Crystal, Space group, System, Functional, Result, experiment
Fe7Cr6, R-3m, -, DFT-LDA, density of states within about 0.4 eV of the Fermi level 1.469 states/eV per atom; spin polarisation near the Fermi level -0.61 %; largest spin moment on one atom 0.492 μB, -
Al2 Fe3, "Fdd2, #43", -2.4% biaxial strain in the (010) plane, DFT (PBEsol), volume 12 Å³/atom, -
C₃H₅AuClN, "P2₁/m, #11", -, HSE06+D3, lattice constant a 4.442 Å; lattice constant b 6.378 Å; lattice constant c 10.06 Å; density 3.359 g/cm³; mean distance to the nearest neighbour 1.285 Å; β of the conventional cell 93.78 °, "a = 4.463, b = 6.301, c = 10.063 Å (single crystal, 203 K, single-crystal X-ray diffraction, on the paper's own axes)"
Ir2 Nb1 Ru1, "P4/mmm, #123", -, DFT (PBEsol), lowest optical phonon at the zone centre (negative if imaginary) 125.9 cm⁻¹, -